Calculated properties

Sn2GeSi2 (Imm2, #44), uniaxial strain ε = +2.4% along [100]
functional: r2SCAN
unit cell dimension a: 4.251 Å
cell parameter along the b axis: 4.201 Å
cell parameter along the c axis: 29.66 Å
calculated density: 4.593 g/cc
mean nearest-neighbor separation: 2.527 Å
minimum distance from Sn to its nearest neighbors: 2.588 Å

TiZrBa2O6 (Fm-3m, #225), uniaxial strain ε = -1% along [111]
functional: r2SCAN
unit cell dimension a: 8.182 Å
calculated density: 6.183 g/cc
mean nearest-neighbor separation: 2.176 Å
minimum distance from Zr to its nearest neighbors: 2.104 Å
longest Zr bond length in the first coordination shell: 2.104 Å
mean strain normal to the load axis: 0.243 %

Ta2O5 (Pmm2, #25)
functional: r2SCAN
unit cell dimension a: 3.839 Å
cell parameter along the b axis: 7.335 Å
cell parameter along the c axis: 6.198 Å
calculated density: 8.409 g/cc
mean nearest-neighbor separation: 1.937 Å
shortest distance between tantalum and a neighbouring atom: 1.920 Å
measured: Ta2O5 (rhombic): density = 8.2 g/cm³

Cu2Ba2PSb (P-6m2, #187), +2% biaxial strain parallel to (0001)
functional: PBEsol
unit cell dimension a: 4.435 Å
cell parameter along the c axis: 9.205 Å
calculated density: 5.872 g/cc
mean nearest-neighbor separation: 2.825 Å
minimum distance from Ba to its nearest neighbors: 3.354 Å
longest Ba bond length in the first coordination shell: 3.534 Å

HfPtSe4 (C2/m), -1.5% biaxial strain in the (100) plane
functional: r²SCAN+D3(BJ)
unit cell dimension a: 13.55 Å
cell parameter along the b axis: 3.664 Å
cell parameter along the c axis: 6.108 Å
calculated density: 8.214 g/cc
mean nearest-neighbor separation: 2.558 Å
minimum distance from Se to its nearest neighbors: 2.533 Å

Ga2NiS4 (C2/m, #12), uniaxial strain ε = +1% along [010]
functional: rev-vdW-DF2
unit cell dimension a: 6.255 Å
cell parameter along the b axis: 3.650 Å
cell parameter along the c axis: 11.99 Å
calculated density: 3.961 g/cc
mean nearest-neighbor separation: 2.284 Å
minimum distance from S to its nearest neighbors: 2.234 Å

orthorhombic NiGe (Pnma, #62), -1% biaxial strain parallel to (010)
functional: PBE
unit cell dimension a: 5.339 Å
cell parameter along the b axis: 3.529 Å
cell parameter along the c axis: 5.783 Å
calculated density: 8.005 g/cc
mean nearest-neighbor separation: 2.348 Å
minimum distance from Ni to its nearest neighbors: 2.348 Å
measured: NiGe (Pnma): a = 5.381, b = 3.428, c = 5.811 Å (on the paper's own axes)

Mg2Cd2SSeTe2 (Pmm2), -0.5% biaxial strain in the (001) plane
functional: r2SCAN
unit cell dimension a: 4.374 Å
cell parameter along the b axis: 8.794 Å
cell parameter along the c axis: 6.180 Å
calculated density: 4.468 g/cc
mean nearest-neighbor separation: 2.608 Å
minimum distance from Mg to its nearest neighbors: 2.499 Å

Al2AsSb (R3m, #160)
functional: PBE
unit cell dimension a: 4.227 Å
cell parameter along the c axis: 20.75 Å
calculated density: 3.890 g/cc
mean nearest-neighbor separation: 2.541 Å

Hf10CoBi4Sb (I422)
functional: PBE
unit cell dimension a: 11.21 Å
cell parameter along the c axis: 5.586 Å

CoNiSn2 (Pmm2)
functional: PBE
unit cell dimension a: 3.421 Å
cell parameter along the b axis: 3.703 Å
cell parameter along the c axis: 5.294 Å
calculated density: 8.791 g/cc
mean nearest-neighbor separation: 2.554 Å
minimum distance from Co to its nearest neighbors: 2.555 Å

Ca3H2I4 (I4/mmm), at 1.5 GPa
functional: r2SCAN
unit cell dimension a: 8.793 Å
cell parameter along the c axis: 8.366 Å
calculated density: 3.234 g/cc
mean nearest-neighbor separation: 2.619 Å
minimum distance from I to its nearest neighbors: 3.040 Å
longest I bond length in the first coordination shell: 3.109 Å

Fe2DyBaO5 (Pmma, #51)
functional: PBE+U
unit cell dimension a: 7.891 Å
cell parameter along the b axis: 3.965 Å
cell parameter along the c axis: 7.737 Å
measured: a = 8.045, b = 3.851, c = 7.547 Å (diffraction, on the paper's own axes)

TaC (P63/mmc, #194), under an applied pressure of 10 GPa
functional: r2SCAN
unit cell dimension a: 3.066 Å
cell parameter along the c axis: 5.296 Å
calculated density: 14.86 g/cc
mean nearest-neighbor separation: 2.211 Å
mean bond length between the Ta site and its 6 nearest neighbours: 2.211 Å
measured: TaC (NaCl type, Fm-3m) at ambient pressure: density = 14.49 g/cm³

Cd4HgSe5 (P3m1), -1.2% biaxial strain in the (0001) plane
functional: r2SCAN
unit cell dimension a: 4.299 Å
cell parameter along the c axis: 35.87 Å
calculated density: 6.045 g/cc
mean nearest-neighbor separation: 2.650 Å
minimum distance from Se to its nearest neighbors: 2.645 Å
longest Se bond length in the first coordination shell: 2.673 Å

RbTl5Cl5Br (Pmmm, #47), -0.8% biaxial strain parallel to (001)
functional: PBE
unit cell dimension a: 4.619 Å
cell parameter along the b axis: 6.583 Å
cell parameter along the c axis: 14.09 Å
calculated density: 5.287 g/cc
mean nearest-neighbor separation: 3.261 Å
minimum distance from Rb to its nearest neighbors: 3.292 Å